Calculated properties

We ran DFT (r2SCAN) on TlSn2F5 (space group P3, #143) and found that its volume per atom is 19.7 Å³ per atom.
When B2 potassium iodide is calculated with r2SCAN+rVV10, the volume per atom is 38.1 Å³ per atom. Measurements on KI (Fm-3m) find a volume of 44.09 Å³/atom (diffraction).
We ran r2SCAN+rVV10 on InAl2Sb3 (space group P3m1, #156) and found that its volume per atom is 30.9 Å³ per atom.
When MgRhTl (space group Cmcm, #63) is calculated with DFT (r2SCAN), the volume per atom is 20.5 Å³ per atom.
We ran r2SCAN+U on CuVWO6 (space group R3) and found that its volume per atom is 11.2 Å³ per atom.
We ran r2SCAN+rVV10 on CuNi3Te8 (space group P-3m1, #164) and found that its volume per atom is 22.7 Å³ per atom.
When Sr10Fe5WMo4O30 (space group P-1) is calculated with r2SCAN+U, the volume per atom is 12.4 Å³ per atom.
We ran DFT (r2SCAN) on NaTiO(PO4) (space group P21/c, #14) and found that its volume per atom is 11.3 Å³ per atom.
We ran r2SCAN+rVV10 on Cs3SeS4 (space group P1, #1) and found that its volume per atom is 34.5 Å³ per atom.
When Re7CN2 (space group Amm2, #38) is calculated with DFT (r2SCAN), the volume per atom is 11.8 Å³ per atom.
When Tb3IrTe2 (space group C2/m, #12) is calculated with DFT (r2SCAN), the volume per atom is 28.0 Å³ per atom.
We ran DFT (PBEsol) on SrNd2O4 (space group Cmcm, #63) and found that its volume per atom is 16.3 Å³ per atom.
We ran r2SCAN+rVV10 on In2Ga2O3(AsO4)2 (space group P321, #150) and found that its volume per atom is 12.2 Å³ per atom.
When CaEu2Ag2 (space group R-3, #148) is calculated with BEEF-vdW, the volume per atom is 32.5 Å³ per atom.
We ran DFT (r2SCAN) on Sr3Sn2O7 (space group Cmc21) and found that its volume per atom is 14.2 Å³ per atom. In the lab, Sr3Sn2O7 (Cmcm) shows a volume of 14.12 Å³/atom (diffraction).
We ran DFT (r2SCAN) on Sr10O(PO4)6 (space group P-6) and found that its volume per atom is 14.7 Å³ per atom.